Calculations on hexagonal TiMo2TaS8 (space group P-6m2) with rev-vdW-DF2 yield a formation energy per atom of -1.13 eV atom⁻¹.
With DFT (PBEsol), we obtain for Pt3Tl7 (space group Im-3m) a formation energy per atom of -0.07 eV atom⁻¹.
With DFT (r2SCAN), we obtain for rhombohedral ordered Ge0.1875Si0.8125 (space group R3m) a formation energy per atom of 0.01 eV atom⁻¹.
With DFT (r2SCAN), we obtain for PbZnSe2 (space group P4/mmm) a formation energy per atom of -0.42 eV atom⁻¹.
Calculations on cubic BiTe (bismuth monotelluride) (space group Fm-3m) with OFR2 yield a formation energy per atom of -0.07 eV atom⁻¹. Measurements on BiTe (P-3m1) find a formation enthalpy of -34 kJ/mol (298 K, EMF of concentration cells).
With DFT (r2SCAN), we obtain for Sc7BiO4Te8 (space group I4mm) a formation energy per atom of -1.85 eV atom⁻¹.
With MACE-MPA-0 (machine-learned potential), we obtain for trigonal Nb2TiTaC4 (space group P3m1) a formation energy per atom of -0.25 eV atom⁻¹.
Calculations on rhombohedral ZnB2GeO6 (space group R-3) with RPA@r2SCAN yield a formation energy per atom of -2.22 eV atom⁻¹.